PBE+D3(BJ) gives HfReS2Se2 in No. 187 a lattice parameter a of 3.424 Å and a unit-cell edge length c of 12.15 Å.
PBEsol predicts that Sr2HfTiO6 in I4/m has a lattice parameter a of 5.600 Å, a unit-cell edge length c of 8.051 Å, a D_calc of 6.545 g/cm3, a mean nearest-neighbour distance of 2.096 Å and a minimum nearest-neighbour distance of 1.958 Å.
PBEsol gives HfGeO4 in No. 65 a lattice parameter a of 6.535 Å, a lattice constant b of 6.652 Å, a unit-cell edge length c of 3.050 Å, a D_calc of 7.894 g/cm3, a mean nearest-neighbour distance of 1.942 Å and a minimum nearest-neighbour distance of 1.897 Å.
r²SCAN gives aluminum substituting for silicon (Al_Si) (site 2 of 3) in TaSiC2 in No. 156 (site fraction 1/12) a lattice parameter a of 3.225 Å, a unit-cell edge length c of 16.35 Å, a ⟨dNN⟩ (dopant site, 4-fold coordination) of 2.028 Å and a per-atom volume change ΔV/V0 of 0.600 %.
PBE gives zinc substituting for indium (Zn_In) in CuPt-type InAlP2 (site fraction 1/13) a lattice parameter a of 4.027 Å, a unit-cell edge length c of 19.86 Å, a ⟨dNN⟩ (dopant site, 4-fold coordination) of 2.382 Å and a per-atom volume change ΔV/V0 of -1.091 %.
r²SCAN gives Nb substituting for W in WTiSiGe in Pmm2 (1 in 8) a lattice parameter a of 3.120 Å, a lattice constant b of 8.039 Å, a unit-cell edge length c of 4.854 Å, a ⟨dNN⟩ (dopant site, 12-fold coordination) of 2.842 Å and a per-atom volume change ΔV/V0 of 0.739 %.
LDA gives Pb substituting for Ga (site 2 of 5) in Ga5AlP5As in Pm (20% Pb) a lattice parameter a of 6.787 Å, a lattice constant b of 3.883 Å, a unit-cell edge length c of 9.784 Å, a ⟨dNN⟩ (dopant site, 4-fold coordination) of 2.663 Å and a per-atom volume change ΔV/V0 of 6.866 %.
r²SCAN predicts that selenium substituting for antimony (Se_Sb) (site 5 of 6) in In2Ga3AlSb6 (indium gallium aluminum antimonide) in No. 1 (site fraction 1/12) has a lattice parameter a of 4.451 Å, a lattice constant b of 7.698 Å, a unit-cell edge length c of 11.74 Å, a ⟨dNN⟩ (dopant site, 4-fold coordination) of 2.696 Å and a per-atom volume change ΔV/V0 of -0.061 %.
PBEsol gives Cu2AlGaO4 (copper aluminum gallium oxide) in No. 164 a lattice parameter a of 2.912 Å and a unit-cell edge length c of 11.37 Å.
rev-vdW-DF2 predicts that alpha-Hg2MoO4 in No. 15 has a lattice parameter a of 8.805 Å, a lattice constant b of 11.71 Å, a unit-cell edge length c of 4.940 Å, a D_calc of 8.056 g/cm3, a mean nearest-neighbour distance of 1.923 Å and a β (conventional cell) of 114.7 degrees.
PBEsol gives BaTe3 (barium telluride) in No. 113 a lattice parameter a of 7.882 Å, a unit-cell edge length c of 4.245 Å, a D_calc of 6.550 g/cm3, a mean nearest-neighbour distance of 3.131 Å and an average distance between Te and its 2 nearest neighbours of 3.016 Å. Experimentally, BaTe3 (P-421m) has a = 7.915, c = 4.43 Å.
r²SCAN predicts that aluminum substituting for zinc (Al_Zn) (site 3 of 3) in CdZn3Te4 (cadmium zinc telluride) in No. 6 (Al doping level: 8.33%) has a lattice parameter a of 7.205 Å, a lattice constant b of 4.405 Å, a unit-cell edge length c of 7.699 Å, a ⟨dNN⟩ (dopant site, 4-fold coordination) of 2.671 Å and a per-atom volume change ΔV/V0 of 1.238 %.
PBE predicts that boron substituting for carbon (B_C) in Zr2CN in No. 166 (B doping level: 14.3%) has a lattice parameter a of 3.301 Å, a unit-cell edge length c of 16.18 Å, a ⟨dNN⟩ (dopant site, 6-fold coordination) of 2.352 Å and a per-atom volume change ΔV/V0 of 0.808 %.
PBEsol predicts that aluminum substituting for silicon (Al_Si) (site 2 of 4) in PbSi2Ge3 in No. 8 (Al doping level: 12.5%) has a lattice parameter a of 21.44 Å, a lattice constant b of 4.065 Å, a unit-cell edge length c of 7.140 Å, a ⟨dNN⟩ (dopant site, 4-fold coordination) of 2.472 Å and a per-atom volume change ΔV/V0 of 0.447 %.
PBE+D3(BJ) predicts that I substituting for Br in ZrBr3 in P63/mcm (16.7% I) has a lattice parameter a of 6.878 Å, a unit-cell edge length c of 6.222 Å, a ⟨dNN⟩ (dopant site, 2-fold coordination) of 2.882 Å and a per-atom volume change ΔV/V0 of 4.483 %.
PBE+D3(BJ) gives niobium substituting for molybdenum (Nb_Mo) (site 1 of 3) in Mo2S3Se in No. 187 (site fraction 1/12) a lattice parameter a of 3.194 Å, a unit-cell edge length c of 24.30 Å, a ⟨dNN⟩ (dopant site, 6-fold coordination) of 2.490 Å and a per-atom volume change ΔV/V0 of 0.233 %.
PBEsol predicts that V substituting for Zr in HfZr2TiO8 in C222 (25% V) has a lattice parameter a of 5.502 Å, a lattice constant b of 10.30 Å, a unit-cell edge length c of 5.513 Å, a ⟨dNN⟩ (dopant site, 6-fold coordination) of 1.960 Å and a per-atom volume change ΔV/V0 of -2.825 %.
PBEsol gives TaMo2 in Fmmm a lattice parameter a of 3.172 Å, a lattice constant b of 4.543 Å, a unit-cell edge length c of 13.34 Å, a D_calc of 12.88 g/cm3, a mean nearest-neighbour distance of 2.702 Å and a minimum nearest-neighbour distance of 2.673 Å.
PBEsol predicts that Pb2TiNbO6 (lead titanium niobium oxide) in No. 123 has a lattice parameter a of 3.984 Å and a unit-cell edge length c of 7.962 Å.
PBEsol gives bismuth substituting for tungsten (Bi_W) in Ta2WMo2C5 (tantalum tungsten molybdenum carbide) in No. 156 (site fraction 1/4) a lattice parameter a of 2.974 Å, a unit-cell edge length c of 14.23 Å, a ⟨dNN⟩ (dopant site, 6-fold coordination) of 2.415 Å and a per-atom volume change ΔV/V0 of 2.341 %.
PBE+D3(BJ) gives AlCl3 (aluminum chloride) in No. 12 (biaxially strained by +2.4% in the (001) plane) a lattice parameter a of 6.084 Å, a lattice constant b of 10.53 Å and a unit-cell edge length c of 6.173 Å. When AlCl3 (C2/m) is measured, a = 5.914, b = 10.234, c = 6.148 Å (diffraction structure refinement, on the paper's own axes).
PBEsol predicts that WMnCo2P2 (tungsten manganese cobalt phosphide) in No. 31 has a lattice parameter a of 3.542 Å, a lattice constant b of 5.792 Å, a unit-cell edge length c of 6.660 Å, a D_calc of 10.18 g/cm3, a mean nearest-neighbour distance of 2.259 Å and a minimum nearest-neighbour distance of 2.176 Å.
r²SCAN gives Li2O (lithium oxide) in No. 166 (biaxially strained by +2% in the (111) plane) a lattice parameter a of 3.291 Å and a unit-cell edge length c of 7.829 Å.
PBEsol predicts that ReSTe in No. 216 has a lattice parameter a of 10.03 Å, a D_calc of 9.104 g/cm3, a mean nearest-neighbour distance of 2.487 Å and a minimum nearest-neighbour distance of 2.334 Å. Measurements on it find a = 10.057 Å (diffraction).
PBE gives WMoO6 in P4mm (under -1.5% of biaxial strain in the (001) plane) a lattice parameter a of 5.251 Å and a unit-cell edge length c of 4.170 Å.
rev-vdW-DF2 predicts that S substituting for Se (next to 3 Sb) in GeSb2Se4 in R3m (1 in 16) has a lattice parameter a of 4.012 Å, a unit-cell edge length c of 38.90 Å, a ⟨dNN⟩ (dopant site, 3-fold coordination) of 2.681 Å and a per-atom volume change ΔV/V0 of -0.567 %.
PBEsol predicts that sphalerite (ZnS) has a lattice parameter a of 5.358 Å, a D_calc of 4.208 g/cm3, a mean nearest-neighbour distance of 2.320 Å and an average distance between Zn and its 4 nearest neighbours of 2.320 Å. Experiment gives it a = 5.41 Å (cubic, 300 K) and a density of 4.1 g/cm³ (β (cubic), theoretical density).
PBEsol predicts that Hf5Ga3 intermetallic in No. 193 has a lattice parameter a of 7.939 Å and a unit-cell edge length c of 5.631 Å. Measurements on it find a = 7.962, c = 5.677 Å (diffraction).
PBE predicts that hafnium substituting for tantalum (Hf_Ta) in TaNbN2 (tantalum niobium nitride) in No. 44 (site fraction 1/9) has a lattice parameter a of 2.914 Å, a lattice constant b of 2.916 Å, a unit-cell edge length c of 10.35 Å, a ⟨dNN⟩ (dopant site, 6-fold coordination) of 2.261 Å and a per-atom volume change ΔV/V0 of 0.418 %.
PBE+D3(BJ) gives V substituting for W (site 2 of 4) in W2S3Se in P3m1 (25% V) a lattice parameter a of 3.181 Å, a unit-cell edge length c of 24.33 Å, a ⟨dNN⟩ (dopant site, 6-fold coordination) of 2.403 Å and a per-atom volume change ΔV/V0 of -1.201 %.
PBEsol gives tetragonal MgH2 a lattice parameter a of 4.469 Å, a unit-cell edge length c of 3.005 Å, a D_calc of 1.456 g/cm3, a mean nearest-neighbour distance of 1.924 Å and an average distance between Mg and its 6 nearest neighbours of 1.938 Å. Experiment gives it a = 4.517, c = 3.021 Å and a density of 1.45 g/cm³.
r²SCAN predicts that gold substituting for zinc (Au_Zn) in cubic Laves phase HfZn2 (site fraction 1/16) has a lattice parameter a of 7.299 Å, a ⟨dNN⟩ (dopant site, 6-fold coordination) of 2.626 Å and a per-atom volume change ΔV/V0 of 0.992 %.